DFT results

BN (boron nitride) [Fmm2, orthorhombic], 2D sheet, 2L by LDA -> IP 6.01 eV
Cd3HgSb4S8Cl4 [Pm] by PBE -> E_form -0.52 eV/atom
WPb2 intermetallic [P6_222, hexagonal], (0001) surface, 10.2 Å thick film by PET-OMAD-S (machine-learned potential) -> surface energy γ 0.53 J m⁻²
Sn3S2Se4 [Cm, monoclinic] by PBE+D3(BJ) -> average spacing between adjacent layers 5.947 angstrom
Tl4Se3S [Fmm2, orthorhombic] by r2SCAN -> E_form -0.37 eV/atom
NiCu2 [Fm-3m], (111) surface, 15.9 Å film by r2SCAN -> electron work function 5.02 eV
cubic aluminium arsenide by PBEsol+D3 -> average volume per atom 23.0 Å3/atom; vs experiment: volume 22.67 Å³/atom (diffraction)
HfTiS2Se2 [P3m1, trigonal], Te_S center (next to 3 Hf), substitution level 1/8 by rVV10 -> lattice constant a 3.652 angstrom, c 12.15 angstrom, ⟨d⟩ from the doped site to its 3 NNs 2.888 angstrom, relative change in volume per atom 2.849 %
TiMoS3Se [P3m1], Nb substituting for Ti, 1 in 4 by r2SCAN+D3(BJ) (remark: doubtful) -> mean density of states in a window of roughly ±0.4 eV centred on E_F 0.263 states/eV per atom
rock-salt cadmium monosulfide [Fm-3m, cubic], Mn_Cd center, substitution level 1/16 by PET-OMat-S (machine-learned potential) -> ΔE_sub 0.10 eV
Hf4C3N [R-3m], S substituting for C (site 2 of 2), 1 in 12 by PBEsol (remark: doubtful: it includes the strain energy of another functional's geometry) -> ΔE_sub -0.07 eV
famatinite Cu3SbS4 [I-42m] by r2SCAN -> lattice constant a 5.371 angstrom, c 10.74 angstrom; vs experiment: a = 5.384, c = 10.77 Å (famatinite, tetragonal)
A-type Lu2O3 [P-3m1], (0001) surface, 17.2 Å film by PET-OMAD-S (machine-learned potential) -> surface energy γ 0.35 J m⁻²
aluminum gallium phosphide AlGa3P4 [P-43m, cubic] by LDA -> E_form -0.44 eV/atom
Cu2O (red copper oxide) [Pn-3m, cubic], V_Cu^{0} center, 48-atom supercell, O-rich conditions by PBE+D3 (remark: doubtful: it includes the strain energy of another functional's geometry) -> formation energy E_f 0.01 eV
AgInCl4 [C2/m], sheet, 1 layer by PW91 -> CBM depth below vacuum 4.50 eV